Calculated properties

Calculations on W substituting for V in A15 V3Pt (Pm-3n) (1 in 24) with HSE yield a mean density of states in a window of roughly ±0.4 eV centred on EF of 0.780 states/eV per atom.
Calculations on monoclinic Ti4NbMoSi2 (titanium niobium molybdenum silicide) (Pm) with r²SCAN yield a Nb–neighbour distance averaged over the 14 closest atoms of 2.892 Å and a Ti–neighbour distance averaged over the 14 closest atoms of 2.895 Å.
With r2SCAN+SOC, we obtain for a (010)-oriented surface of orthorhombic W2Si (tungsten silicide) (Fddd) (6.3 Å thick) a workfunction of 4.28 eV.
Calculations on In_Ag^0 (site 1 of 4) in monoclinic Ag3In2GaSe6 (silver indium gallium selenide) (C2) (24-site supercell, all Δμ = 0 relative to the elemental phases) with SevenNet-0 (machine-learned potential) yield a formation energy of -0.16 eV.
With HSE, we obtain for a (10-11)-oriented surface of rhombohedral Zr5C4 (zirconium carbide) (R-3m) (8.6 Å thick) a workfunction of 3.28 eV.
Calculations on hexagonal V-Mo-Ir compound VMoIr6 (P-6m2) with GGA-PBEsol yield a mean density of states in a window of roughly ±0.4 eV centred on EF of 0.537 states/eV per atom, a VRH shear modulus G of 215.7 GPa, a polycrystalline Young's modulus (Hill) of 540.6 GPa, an elastic modulus C11 of 668.1 GPa, an elastic modulus C12 of 205.9 GPa and an elastic modulus C13 of 205.3 GPa.
Calculations on rhombohedral ordered Mg0.4Zn0.6S0.2Se0.8 (R3m) with PET-OMat-S (machine-learned potential) yield an incompressibility of 52 GPa.
Calculations on C_i^0 in tetragonal Nb-Mo-Sn compound Nb5MoSn2 (P-4m2) (32-site supercell, all Δμ = 0 relative to the elemental phases) with MACE-MPA-0 (machine-learned potential) yield a formation energy of 1.07 eV.
Calculations on cubic Na6TeSeH2 (Fm-3m) with rVV10 yield a calculated energy gap of 2.59 eV.
Calculations on rhombohedral RbAgF2 (rubidium silver fluoride) (R-3m) with PET-MAD-S 1.6 (machine-learned potential) yield an elastic modulus C11 of 17.83 GPa, an elastic modulus C12 of 13.96 GPa, an elastic modulus C13 of 24.92 GPa, an elastic modulus C33 of 71.33 GPa and an elastic modulus C44 of -0.54 GPa.
Calculations on Ag_Mo in α-molybdenum(IV) telluride (1 out of 8) with r2SCAN+rVV10 yield a cell length a of 3.558 Å, a length of lattice vector c of 14.46 Å, a mean distance between the dopant and its 6 nearest neighbours of 2.922 Å and an atomic volume change ΔΩ/Ω0 of 2.557 %.
With GGA-PBEsol, we obtain for orthorhombic Ta-V-Ni-Zn compound TaV2Ni6Zn3 (Cmmm) a ΔHf of -0.26 eV/atom.
Calculations on Se_S (next to 2 In, 3 Na and 1 Tl) in monoclinic Na2TlInS4 (sodium thallium indium sulfide) (P2/m) (1 out of 16) with HSE yield a ΔE_sub of 0.14 eV.
With HSE, we obtain for a (001)-oriented surface of monoclinic KAuS3 (potassium gold sulfide) (C2/c) (13.8 Å thick) a γ_surf of 0.06 J/m².
With r2SCAN+D3(BJ), we obtain for trigonal Hf2TiS2Se4 (P-3m1) a cell length a of 3.647 Å and a length of lattice vector c of 18.05 Å.
Calculations on tetragonal ordered Sc3Cu2Al0.5In0.5 (I4/mmm) with r²SCAN yield an average volume per atom of 18.4 Å³ per atom.
With MS-PBEl, we obtain for the (010) surface of GeSe (Imm2) (15.8 Å film) an IP of 5.04 eV. In the lab, GeSe (orthorhombic (GeS-type, Pnma)) shows an ionisation energy of 5.47 eV (photoemission).
With SCAN+rVV10, we obtain for YPd2Ge2 (I4/mmm) a mean density of states in a window of roughly ±0.2 eV centred on EF of 0.497 states/eV per atom.
With HSE, we obtain for monoclinic Ir2O2F3 (C2/c) (remark: doubtful: it includes the strain energy of another functional's geometry) a ΔHf of -1.17 eV/atom.
Calculations on monoclinic HgZn2SSe2 (Cm) with WC yield a hole effective mass (harmonic mean over directions) of 0.161 m_e.
With HSE, we obtain for a (110)-oriented surface of tetragonal Hf2ZrC3 (hafnium zirconium carbide) (I4/mmm) (9.3 Å thick) a workfunction of 4.07 eV.
Calculations on the (001) surface of LiO2 (Pbca) (3.7 Å film) with SCAN (remark: doubtful: it includes the strain energy of another functional's geometry) yield a γ_surf of 0.39 J/m².
Calculations on Sb_Se (site 3 of 5) in monoclinic ordered HfPtSe2.5Te1.5 (Pm) (1 out of 10) with rVV10 yield a mean density of states in a window of roughly ±0.4 eV centred on EF of 0.311 states/eV per atom.
Calculations on Li_Pd (site 2 of 4) in tetragonal Mg-Hf-Pd compound MgHf2Pd9 (P4/mmm) (1 out of 18) with GGA-PBEsol yield a mean density of states in a window of roughly ±0.4 eV centred on EF of 0.404 states/eV per atom.